Crystal & Space group & System & lab value & Functional & Volume [Å³/atom] \\
\hline
orthorhombic Ga₂Al₂N₃Sb & Cmm2 & - & - & DFT (PBEsol) & 14.5 \\
rhombohedral CuPtF₆ & R-3 & uniaxially strained by -2% along [0001] & unstrained CuPtF6 (P-1): volume 12.28 Å³/atom (diffraction) & SevenNet-0 (machine-learned potential) & 13.0 \\